Calculated properties

In the lab, USi2 (I41/amd) shows a formation enthalpy of -128.1 kJ/mol, or -0.4425 eV/atom (tellurium reaction calorimetry). We ran vdW-DF2 on uranium disilicide (I4₁/amd, no. 141) and found that its heat of formation is -0.2 eV/atom.
Measurements on Mn3Al2Si3O12 (Ia-3d) find a formation enthalpy of -5693.6 kJ/mol (spessartine, 298 K). When Mn₃Al₂Si₃O₁₂ (Ia3̄d, no. 230) is calculated with SCAN, the heat of formation is -2.8 eV/atom.